DFT results

TeO2 [I41/a] by PBEsol -> V/N 15 Å³ per atom; vs experiment: TeO2 (P41212): volume = 14.70 Å³/atom (diffraction)
YHf2Ir2 [I4/mmm] by r²SCAN -> V/N 22 Å³ per atom
Mg2Au3TaO6 [C2/m] by HSE06 -> V/N 13 Å³ per atom
Li2Pt3P [R-3m] by r²SCAN -> V/N 15 Å³ per atom
ZrRhAl2 [Cmcm] by r²SCAN -> V/N 17 Å³ per atom
Cs10LiCu4Nb4AsTe20 [C2] by r²SCAN+rVV10 -> V/N 39 Å³ per atom
Ni6IrZn3Ga2 [Pmmm] by r²SCAN -> V/N 12 Å³ per atom
CdI2-type PdTe2 by r²SCAN -> V/N 25 Å³ per atom; vs experiment: volume = 23.90 Å³/atom (113 K, diffraction)
Gd2Ge2O7 [P41212] by HSE06 -> V/N 14 Å³ per atom; vs experiment: Gd2Ge2O7 (P1): volume = 13.02 Å³/atom (diffraction)
NaSr3SiS3 [I-43m] by r²SCAN -> V/N 27 Å³ per atom
Sr2GaS3 [C2/m] by r²SCAN+rVV10 -> V/N 27 Å³ per atom
Sc4BiSb3 [Pm-3m] by r²SCAN -> V/N 26 Å³ per atom
Cu5O4Cl [P21/m] by r²SCAN+U+rVV10 -> V/N 13 Å³ per atom
BaCuInS3 [Cmcm] by r²SCAN+rVV10 -> V/N 22 Å³ per atom
Ba5CuAs3 [P63/mcm] by vdW-DF-cx -> V/N 33 Å³ per atom
Ga2WN4 [R-3] by r²SCAN+rVV10 -> V/N 14 Å³ per atom
Nb4Fe5Al3 [R-3m] by r²SCAN -> V/N 14 Å³ per atom
KSc(CO3)2 [I-42d] by r²SCAN -> V/N 14 Å³ per atom
chalcopyrite CaGeN2 by PBEsol -> V/N 13 Å³ per atom
LiCe2AlV4O16 [C2/m] by HSE06 -> V/N 14 Å³ per atom
MnPdHg [Cc] by r²SCAN -> V/N 17 Å³ per atom
TbFeB4 [Pbam] by r²SCAN -> V/N 10 Å³ per atom
Rb6PbBr8 [R-3] by r²SCAN+rVV10 -> V/N 38 Å³ per atom
CuSc3GeS7 [R-3] by r²SCAN -> V/N 21 Å³ per atom